First-principles data

Within PET-OMat-S (machine-learned potential), Cd₂AsI in R3̄m is found to have a volume of 28.0 Å³ per atom.
Within DFT (PBE), Pb₂Nb₂O₇ in Fd3̄m ((001)-plane biaxial strain: -2.4%) is found to have a volume of 13.9 Å³ per atom.
CdGeSb2Te5 in P3m1 (+2% biaxial strain in the (0001) plane) was studied in rev-vdW-DF2, where its volume equals 30.8 Å³ per atom.
Within DFT (PBEsol), NiFe in C2/m (+0.75% biaxial strain in the (001) plane) is found to have a volume of 10.9 Å³ per atom. In the lab, unstrained NiFe (P4/mmm) shows a volume of 11.49 Å³/atom (diffraction).
Within r²SCAN+D3(BJ), Sc6Se2Te7 in C2/m is found to have a volume of 28.9 Å³ per atom.
Within GFN1-xTB (tight binding), ZrSe2 in P21/c is found to have a volume of 23.3 Å³ per atom.
Within DFT (PBEsol), GaFeO₃ in R3̄ (-3% uniaxial strain parallel to [11̄00]) is found to have a volume of 9.8 Å³ per atom.
SnSi₃Ge₄ in R3m ((0001)-plane biaxial strain: -1.5%) was studied in SevenNet-l3i5 (machine-learned potential), where its volume equals 23.2 Å³ per atom.
BaSc2SnO6 in R32 was studied in PET-OMat-S (machine-learned potential), where its volume equals 14.0 Å³ per atom.
Within DFT (PBEsol), rock-salt yttrium monosulfide is found to have a volume of 20.3 Å³ per atom. Experimentally, YS (Fm-3m) has a volume of 20.65 Å³/atom (diffraction).
ScCuCdAl in F-43m was studied in PET-OMat-S (machine-learned potential), where its volume equals 17.5 Å³ per atom.
germanium dioxide in C2/c was studied in MACE-MPA-0 (machine-learned potential), where its volume equals 17.0 Å³ per atom. Experimentally, GeO2 (P42/mnm) has a volume of 9.26 Å³/atom (diffraction).
Within PET-MAD-S 1.6 (machine-learned potential), In₂GaAlSb₄ in Pmm2 (+1.5% uniaxial strain parallel to [010]) is found to have a volume of 32.2 Å³ per atom.
In₆P₅As in Cm was studied in optB88-vdW, where its volume equals 27.4 Å³ per atom.
Ba₂SrTi₃O₉ in Cmmm (P = 4 GPa) was studied in DFT (PBE), where its volume equals 12.5 Å³ per atom.
Within vdW-DF, α-SnO in P4/nmm (+2% biaxial strain in the (001) plane) is found to have a volume of 21.6 Å³ per atom. Experimentally, unstrained SnO (P4/nmm) has a volume of 17.48 Å³/atom (diffraction).
Within r2SCAN meta-GGA, Ru₉Pt in P6̄m2 (P = 3 GPa) is found to have a volume of 13.6 Å³ per atom.
Hf₃Nb₂N₅ in R3̄m (-0.5% uniaxial strain parallel to [11̄00]) was studied in r2SCAN meta-GGA, where its volume equals 11.2 Å³ per atom.
In₂SeS in R3m was studied in PBE+D3(BJ), where its volume equals 27.8 Å³ per atom.
Within DFT (PBEsol), Y₃ScSi₆N₈O₆ in Cm (-0.5% uniaxial strain parallel to [100]) is found to have a volume of 11.5 Å³ per atom.
Within PBE+D3(BJ), WMoS4 in R3m (-1.5% uniaxial strain along [1-100]) is found to have a volume of 17.1 Å³ per atom.
Within DFT (PBE), La₂MnVO₆ in P4/mmm is found to have a volume of 11.9 Å³ per atom.
YAuTi₂O₆ in Pmn2₁ was studied in SevenNet-0 (machine-learned potential), where its volume equals 12.4 Å³ per atom.
KCs₃BrICl₂ in P4/mmm was studied in DFT (PBE), where its volume equals 48.1 Å³ per atom.